Crystal  Space group  Theory  Result  expt.
BeSO4  Pc  PBE0  volume 12 Å³ per atom  BeSO4 (I-4): volume 11.59 Å³/atom (diffraction)
B1 NaH  -  DFT-PBE  shear modulus 19.4 GPa; Young's modulus 46 GPa  -